With DFT-PBEsol, we obtain for tetragonal Mn2AlSi(100) [I4/mmm, tetragonal] (slab thickness = 3.7 Å) (remark: doubtful) a DOS within ~0.2 eV of EF of 0.503 states/eV per atom and a spin polarisation in the vicinity of the Fermi level of 30.86 %. Calculations on CsKNiCl5 [Imm2] with r2SCAN+rVV10 (remark: doubtful: the cell and its end members may not have kept one structure) yield a mixing energy relative to K2NiCl5 and Cs2NiCl5 in the I4mm structure of 12.54 meV per atom. Calculations on V_S^0 (site 3 of 8) in monoclinic BePbZn6S8 [Cm, monoclinic] (supercell size: 32 atoms, reference: pure elements) with r2SCAN+rVV10 yield a defect formation enthalpy ΔHf of 2.1 eV. Calculations on rhombohedral Ba2Pt6GaAs(11-20) [R-3m, rhombohedral] (slab thickness = 13.4 Å) with DFT (r2SCAN) yield a workfunction of 4.3 eV. Calculations on the (11-20) surface of Zr2Ni3CuGa2 [P3m1] (10.2 Å film) with DFT (r2SCAN) yield a surface energy σ of 2.1 J/m2. With rev-vdW-DF2, we obtain for Pt substituting for Pd (site 3 of 3) in Pd5Zn6 [C2/m] (1 in 15) (remark: doubtful: it includes the strain energy of another functional's geometry) an energy of substitution of 0.0 eV. Calculations on C_N in tetragonal Zr2VPdN [P4/mmm, tetragonal] (1 in every 6 substituted) with DFT (r2SCAN) (remark: doubtful: the cells may be in different spin or electronic states, so their differences needn't come from the stated change) yield a DOS within ~0.4 eV of EF of 0.610 states/eV per atom and a net spin magnetisation per cell of 8.306 Bohr magnetons. Calculations on Ca3SiO [Imma] with DFT (r2SCAN) yield a lattice parameter a of 6.651 angstrom, a b-axis lattice constant of 9.409 angstrom, a lattice constant c of 6.676 angstrom, a density of 2.613 g/cc, a mean nearest-neighbour distance of 2.509 angstrom and a mean bond length at the O site for 6-fold coordination of 2.364 angstrom. Measurements on it find a = 6.67, b = 9.43, c = 6.67 Å (powder X-ray diffraction, on the paper's own axes).